DFT results

Compound & Space group & System & Method & Remark & Result & experiment \\
\hline
WTi$_{2}$O$_{6}$ & P$\bar{3}$1m, #162 & - & TM & - & magnetic moment per atom 0.21 Bohr magnetons per atom & - \\
CaAg$_{2}$Si$_{2}$ & I4/mmm, #139 & -2.4% (100) biaxial strain & vdW-DF-C09 & - & electronic DOS in a window of about ±0.2 eV centered on the Fermi energy 0.273 states/eV per atom; energy relative to the unstrained structure 12.42 meV atom⁻¹; average in-plane stress (σ$_{xx}$ + σ$_{yy}$)/2 (tensile > 0) -4.564 GPa & - \\
Y$_{3}$PdZn$_{2}$Al$_{3}$ & P$\bar{6}$2m, #189 & - & SevenNet-l3i5 (machine-learned potential) & - & isotropic shear modulus μ (Hill approximation) 26.19 GPa; Young's modulus (Voigt–Reuss–Hill average) 70.61 GPa; second-order elastic constant C$_{11}$ 107.2 GPa; second-order elastic constant C$_{12}$ 60.08 GPa; second-order elastic constant C$_{13}$ 64.52 GPa; second-order elastic constant C$_{33}$ 105.9 GPa & - \\
PbH2S2 & P-3m1 & - & rVV10 & - & K$_{0}$ 20 GPa & - \\
Ti$_{5}$Fe$_{4}$Ir & P4/mmm, #123 & - & SevenNet-0 (machine-learned potential) & - & softest optical mode frequency at q = 0 (negative if unstable) 34.57 cm⁻¹ & - \\
Cu4PbSiS4Se2 & Cm & -3.6% biaxial strain in the (001) plane, other dimensions held & HISS & doubtful & theoretical electronic band gap 0.37 eV & - \\
ordered Sr$_{0.2}$Ca$_{0.8}$O & C2/m, #12 & - & rigid-ion Morse (force field) & - & K$_{0}$ 108 GPa & - \\
VCo & Pm$\bar{3}$m, #221 & [111] axis strained uniaxially by +1.5% & r2SCAN+SOC & - & theoretical electronic band gap 0.00 eV & - \\
Y$_{2}$ScInP$_{4}$ & I$\bar{4}$m2, #119 & - & PET-MAD-S 1.6 (machine-learned potential) & - & softest optical mode frequency at q = 0 (negative if unstable) 35.73 cm⁻¹ & - \\
half-Heusler TiNiPb & - & - & EAM (force field) & - & softest optical mode frequency at q = 0 (negative if unstable) 141.3 cm⁻¹ & - \\
Zr$_{2}$Fe$_{2}$Ir$_{4}$CoNi$_{3}$Ga$_{4}$ & Fmm2, #42 & - & PET-OMat-S (machine-learned potential) & without LO-TO splitting & highest Γ-point phonon frequency 267 cm⁻¹ & - \\
Y$_{7}$Ni$_{2}$TeSe & Imm2, #44 & - & r²SCAN & - & electronic DOS in a window of about ±0.4 eV centered on the Fermi energy 0.833 states/eV per atom & - \\
C$_{8}$H$_{8}$I$_{4}$ & P2$_{1}$/c, #14 & - & HSE06+D3(BJ) & - & atomic volume 14.9 A^3/atom & - \\
Ni$_{4}$In & Imma, #74 & - & HSE & - & magnetic moment per atom 0.51 Bohr magnetons per atom & - \\
VBiO$_{3}$ & Pm$\bar{3}$m, #221 & - & PBEsol+DMFT & not the ground state & largest long-lived d-shell local moment in the paramagnetic state 1.757 μB; largest instantaneous d-shell moment m$_{inst}$ 2.089 μB; quasiparticle mass enhancement 6.228 & - \\
Ba$_{2}$MgBi$_{2}$ & Cmc2$_{1}$, #36 & [010] axis strained uniaxially by -1.6% & GGA-PBEsol & - & theoretical electronic band gap 0.52 eV & - \\
MnTiF$_{6}$ & Fm$\bar{3}$m, #225 & (111)-plane biaxial strain: -1.5%, cell clamped out of plane & DD-r2SCANH & - & magnetic moment per atom 0.62 Bohr magnetons per atom & - \\
Ba$_{2}$GaO$_{3}$Br & P4/nmm, #129 & - & r²SCAN & - & theoretical minimum direct band gap 2.578 eV & - \\
elpasolite Cs$_{2}$NaSmCl$_{6}$ & - & - & WC & - & electronic DOS in a window of about ±0.2 eV centered on the Fermi energy 1.064 states/eV per atom; electron spin polarization in an energy window around E$_{F}$ 100 %; highest spin moment of any atom 5.139 μB & - \\
CaMgPb$_{2}$P$_{4}$ & Aem2, #39 & - & AM05 & doubtful: it includes the strain energy of another functional's geometry & energy relative to the I$\bar{4}$ ordering 19.12 meV atom⁻¹ & - \\
Cu$_{4}$Cd$_{3}$SnBi$_{4}$ & P$\bar{4}$3m, #215 & - & r²SCAN & - & electronic DOS in a window of about ±0.4 eV centered on the Fermi energy 0.340 states/eV per atom & - \\
V$_{8}$CrMn & C2/m, #12 & - & MACE-MPA-0 (machine-learned potential) & - & enthalpy of formation -0.07 eV atom⁻¹ & - \\
TiTa$_{3}$B$_{4}$ & Pmm2, #25 & - & RPA@r2SCAN & - & enthalpy of formation -0.88 eV atom⁻¹ & - \\
LaSiTe3 & P-31m & - & RS-DDH & - & theoretical electronic band gap 1.61 eV & - \\
AuHSe & P-1 & - & HSE06+D3(BJ) & - & theoretical electronic band gap 0.00 eV & - \\
Ti2GeSiO8 & I-4 & - & MS2 & doubtful: it includes the strain energy of another functional's geometry & enthalpy of formation -2.70 eV atom⁻¹ & - \\
InSb & Cmcm, #63 & under 1 GPa pressure & r²SCAN & - & electronic DOS in a window of about ±0.4 eV centered on the Fermi energy 0.366 states/eV per atom & - \\
Ba$_{3}$Nb$_{2}$SnO$_{9}$ & P$\bar{3}$m1, #164 & (10$\bar{1}$0)-plane biaxial strain: +2%, cell clamped out of plane & r²SCAN & - & mean nearest-neighbour distance 2.246 angstrom; shortest Sn nearest-neighbour distance 2.088 angstrom; longest Sn–neighbour distance in the first coordination sphere 2.107 angstrom & - \\
C12H4Cl4S4 & P21/c & - & r2SCAN+D3(BJ) & - & unit cell dimension a 4.168 angstrom; cell length b 13.91 angstrom; cell length c 12.15 angstrom; ρ 1.976 g/cm^3; mean nearest-neighbour distance 1.408 angstrom; lattice parameter β (conventional cell) 94.25 degrees & a = 4.289, b = 13.968, c = 11.991 Å (single crystal, 123.1 K, single-crystal X-ray diffraction, on the paper's own axes) \\
Al$_{5}$NPAs$_{3}$ & R3m, #160 & under 1.5 GPa pressure & HSE & - & unit cell dimension a 3.791 angstrom; cell length c 46.65 angstrom; ρ 3.471 g/cm^3; mean nearest-neighbour distance 2.253 angstrom; shortest As nearest-neighbour distance 2.375 angstrom; longest As–neighbour distance in the first coordination sphere 2.429 angstrom & - \\
NpCr$_{2}$Ge$_{2}$ & I4/mmm, #139 & - & PBEsol+U & - & atomic volume 16.5 A^3/atom & - \\
Cu2CdSiSe4 & Ama2 & - & r²SCAN & - & ρ 5.300 g/cm^3; mean nearest-neighbour distance 2.368 angstrom; unit cell dimension a 8.285 angstrom; cell length b 7.937 angstrom; cell length c 11.12 angstrom; average distance from the Se site to its first coordination shell 2.439 angstrom & - \\